First-principles data

With PBE, we obtain for a (001)-oriented film of GeO2 (approx. thickness 7 Å, Hf instead of the outermost Ge) an electron affinity (EA) of 2.43 eV. Calculations on a (111)-oriented film of GaFe3 (approx. thickness 8 Å, Pt instead of the outermost Fe) with RPBE yield a calculated band gap of 0.00 eV. With PBE0, we obtain for the (11-20) rhombohedral MgGaInO4 surface (R3m) (8.4 Å slab) an electron affinity (EA) of 3.23 eV. Calculations on Al-site Pb (site 4 of 4) in rhombohedral Ga3Al4P5As2 (R3m) (25% Pb substitution) with PBE+D3(BJ) (remark: doubtful) yield a total spin magnetic moment of the cell of 0.499 μ_B and a maximum site-projected spin moment of 0.202 μ_B. With PBEsol, we obtain for monoclinic Pd2GeSi (P21/m) a bulk modulus K of 156 GPa. With PBE+D3(BJ), we obtain for the (11-20) trigonal AlB2P2As surface (P3m1) (8.7 Å slab) a valence band maximum below the vacuum level of 5.13 eV. With r2SCAN, we obtain for the (111) surface of Cu2O (Pn-3m) (9.8 Å film) a valence band maximum below the vacuum level of 4.83 eV. When it is measured, the ionisation energy is 5.54 eV (cuprite, simple cubic, (111) face, 300 K, photoemission with 6 eV laser light). With LDA, we obtain for the (110) orthorhombic Si3C2Ge surface (C2221) (9.1 Å slab) a valence band maximum below the vacuum level of 4.84 eV. With PBEsol, we obtain for rhombohedral AlIn4P5 (R3m) a harmonic mean of the directional hole effective masses of 0.172 mₑ, a Hill shear modulus of 34.32 GPa, an isotropic Young's modulus in the Voigt–Reuss–Hill (VRH) scheme of 88.51 GPa, a second-order elastic constant C11 of 122.6 GPa and a second-order elastic constant C12 of 47.19 GPa. With r2SCAN, we obtain for the (100) orthorhombic TiGeSi surface (Fdd2) (6.1 Å slab) a workfunction of 4.08 eV. With MACE-MPA-0 (machine-learned potential), we obtain for VMn7CN (P4/mmm) a second-order elastic constant C44 of 71.80 GPa, a highest Γ-point phonon frequency of the simulation cell of 634.9 cm-1 and an alloy formation enthalpy from the P4/mmm parent compounds VMn7N2 and VMn7C2 of 18.19 meV per atom. Calculations on a neutral O-site vacancy (site 1 of 2) in orthorhombic TiBaO3 (biaxially strained by -2.4% in the (001) plane, cell of 30 atoms) with PBEsol yield an average outward displacement of the defect's nearest neighbors of 0.162 Å and a largest displacement of a host atom of 0.268 Å. With mBJ, we obtain for NiO (R-3m) a maximum site-projected spin moment of 1.716 μ_B. In experiments on it, the ordered moment is 2 μB (rhombohedral, for Ni, neutron diffraction). With PBE, we obtain for the (100) orthorhombic Al2GaIn2Sb5 surface (Imm2) (6.8 Å slab) a calculated band gap of 0.28 eV. With SevenNet-l3i5+D3(BJ) (machine-learned potential), we obtain for N substituting for O (next to 1 Si and 2 Sn) in Sn3SiO8 (Cmmm) (1 in 16) an energy of substitution of 4.62 eV. With PBEsol, we obtain for the (110) B3 AlP surface (11.6 Å slab) a surface energy γ of 1.00 J m⁻². Calculations on tetragonal CaSrK5P3 (I-4m2) with PBE yield an average volume per atom of 33.2 Å^3/atom. With PBEsol, we obtain for Al-site Cd (next to 2 Cu and 5 Pt) in rhombohedral Al4CuPt3 (R3) (25% Cd substitution) (remark: doubtful: the average over energy may be far from the value at the Fermi level itself, and can even change the other way) an electronic density of states near the Fermi level (within about 0.4 eV) of 0.238 states/eV per atom. Calculations on the (010) orthorhombic Al2InP3 surface (Imm2) (17.8 Å slab) with PBE yield a valence band maximum below the vacuum level of 5.50 eV. Calculations on Ti2TaNbSi8 (C222) with PBEsol yield an electronic density of states near the Fermi level (within about 0.4 eV) of 0.277 states/eV per atom and an alloy formation enthalpy from the F222 parent compounds TiNbSi4 and TiTaSi4 of -0.092 meV per atom. With PET-MAD-S 1.6 (machine-learned potential), we obtain for Se-site Te in tetragonal Bi2Se (I41/amd) (substituted fraction x = 1/8) an energy of substitution of 0.24 eV. Calculations on Ti substituting for Hf in HfMo2 (Fd-3m) (1 in 8) with PBEsol yield an electronic density of states near the Fermi level (within about 0.4 eV) of 0.585 states/eV per atom. With r2SCAN, we obtain for the (0001) ilmenite-type TiZnO3 surface (4.6 Å slab) an electron affinity (EA) of 2.90 eV. Calculations on the (11-20) rhombohedral Al5P2As3 surface (R3m) (8.0 Å slab) with r2SCAN yield an electron affinity (EA) of 4.18 eV.